When Zn₂CdMgS₄ (P3m1, no. 156) is calculated with r2SCAN meta-GGA, the E_form is -1.09 eV per atom.

When Al₂Ga₃InN₆ (R3, no. 146) is calculated with GGA-PBEsol, the CBM effective mass is 0.20 m_e.

We ran HSEsol on rutile germania (P4₂/mnm, no. 136) and found that its calculated bandgap energy is 3.46 eV. When GeO2 (P42/mnm) is measured, the band gap is 4.6 eV (rutile, single crystal, spectroscopic ellipsometry).

When an ultrathin sheet of ReW₂S₅Se is calculated with GGA-PBE, the ⟨dNN⟩ is 2.420 angstrom, the thickness d from the bottommost to the topmost atom is 3.291 angstrom, the lattice parameter a is 3.264 angstrom, the lattice parameter b is 16.58 angstrom and the average nearest-neighbor distance at the 6-coordinate Re site is 2.427 angstrom.

When MnRuCo2Pt2Ni2 (P4/mmm) is calculated with MACE-MPA-0 (machine-learned potential), the C44 is 123.1 GPa, the Poisson's ratio from the Hill-averaged bulk and shear moduli is 0.292, the polycrystalline longitudinal sound velocity is 5.271 km s⁻¹, the polycrystalline shear wave velocity is 2.856 km s⁻¹ and the elastic-constant Debye temperature TD is 402.9 K.

We ran r2SCAN meta-GGA on RhCuAl4 (P4/mmm) (at 10 GPa) and found that its lattice parameter a is 4.118 angstrom, its unit cell dimension c is 5.387 angstrom, its crystal density is 4.988 g/cm³, its ⟨dNN⟩ is 2.457 angstrom, its shortest bond length from Rh to its first coordination sphere is 2.466 angstrom and its maximum first-shell bond length around rhodium is 2.693 angstrom.

When InNiK₂F₇ (Ima2, no. 46) is calculated with r2SCAN meta-GGA, the max. atomic spin moment ms is 1.770 μ_B.

When Pd₂Co₅Pt (P3m1, no. 156) is calculated with GGA-PBEsol, the magnetization M is 1.13 μB/atom.

When an ultrathin sheet of ScBCO is calculated with GGA-PBEsol, the directionally averaged hole effective mass (harmonic mean) is 0.398 m_e.

When Cd6SSe3Te2 (P3m1) is calculated with GGA-PBEsol, the lowest optical phonon frequency at Γ (imaginary shown as negative) is 31.41 cm⁻¹.

When NbHf₂VO₈ (Cmm2, no. 35) is calculated with MACE-MPA-0 (machine-learned potential), the isotropic shear modulus μ (Hill approximation) is 83.99 GPa, the polycrystalline Young's modulus (Hill) is 219.6 GPa, the Poisson's ratio from the Hill-averaged bulk and shear moduli is 0.308, the polycrystalline longitudinal sound velocity is 6.536 km s⁻¹, the polycrystalline shear wave velocity is 3.445 km s⁻¹ and the elastic-constant Debye temperature TD is 496.8 K.

When ordered Ga₂S₁.₅Te₁.₅ (C2/m, no. 12) (cell parameters taken from As₄S₃Te₃) is calculated with DFT-LDA, the mean density of states in a window of roughly ±0.2 eV centred on EF is 0.257 states/eV per atom.

When Ge8Si7C (Cm) (at 6 GPa) is calculated with MS2, the mean density of states in a window of roughly ±0.4 eV centred on EF is 0.053 states/eV per atom.

When NbV₂TiSi₈ (Pmm2, no. 25) ((001) plane strained biaxially by +2%) is calculated with r2SCAN meta-GGA, the maximum first-shell bond length around silicon is 2.986 angstrom and the strain along the (001) plane normal is -1.901 %.

We ran GGA-PBEsol on In₂Cu (Cmmm, no. 65) and found that its calculated bandgap energy is 0.00 eV.

When SnGe3Te4 (C2/m) (-1.2% uniaxial strain along [100]) is calculated with r2SCAN meta-GGA, the atomic volume is 27.9 A^3/atom.

When KNaTa2O6 (P4/mmm) (-1.2% biaxial strain in the (110) plane) is calculated with GGA-PBE, the atomic volume is 12.6 A^3/atom.

We ran GGA-PBEsol on AlTiBi₂O₆ (Amm2, no. 38) (+1% strain applied along the [010] axis) and found that its magnetization M is 0.05 μB/atom.

When Al₃As₂Sb (P3m1, no. 156) ((10-10) plane strained biaxially by +1%) is calculated with PBEsol+D3(BJ), the directionally averaged hole effective mass (harmonic mean) is 0.214 m_e.

We ran rev-vdW-DF2 on WMoP2Br2 (P-6m2) and found that its mean density of states in a window of roughly ±0.2 eV centred on EF is 1.018 states/eV per atom.

When Sn₂Si₂Ge₃C (Fmm2, no. 42) is calculated with GGA-PBE, the E_form is 0.26 eV per atom.

We ran GLLB-SC on an ultrathin sheet of MoW₂S₆ and found that its CBM effective mass is 0.39 m_e.

When ordered W₀.₇₅Mo₀.₂₅Se₂ (P-6m2, no. 187) (cell parameters taken from W₃MoS₈) is calculated with rVV10, the CBM effective mass is 0.39 m_e.

We ran r2SCAN meta-GGA on TiHfGe₂O₈ (Immm, no. 71) and found that its directionally averaged hole effective mass (harmonic mean) is 1.749 m_e.

When hexagonal Na3Sb (P63/mmc) (+3% uniaxial strain along [1-100], other dimensions held) is calculated with GGA-PBEsol (remark: without LO-TO splitting), the ω_max(Γ) is 202 cm⁻¹.

When an ultrathin sheet of SnSb₂Te₄ is calculated with GGA-PBEsol, the IP is 4.86 eV.

When Al₂Ga₃InP₆ (P-4m2, no. 115) ((110) plane strained biaxially by -1%) is calculated with GFN1-xTB (tight binding), the atomic volume is 22.4 A^3/atom.

We ran EAM (force field) on TaZr (R-3m, no. 166) and found that its C44 is 21.80 GPa, its Poisson's ratio from the Hill-averaged bulk and shear moduli is 0.395, its polycrystalline longitudinal sound velocity is 3.624 km s⁻¹, its polycrystalline shear wave velocity is 1.508 km s⁻¹ and its elastic-constant Debye temperature TD is 185.3 K.

When ZrSi7C8 (Pm) is calculated with GFN1-xTB (tight binding), the CBM effective mass is 2.63 m_e.

When Cd₅MgS₆ (P3m1, no. 156) (cell parameters taken from MgCd₅Se₆) is calculated with GGA-PBEsol (remark: without LO-TO splitting), the ω_max(Γ) is 306 cm⁻¹.

When Hg₃Cd₃S₅Se (Cm, no. 8) is calculated with mBJ, the CBM effective mass is 0.16 m_e.

We ran GGA-PBE on Ni₂LiNaO₄ (C2/m, no. 12) ((001) plane strained biaxially by -2%) and found that its maximum first-shell bond length around lithium is 2.250 angstrom and its strain along the (001) plane normal is 2.013 %.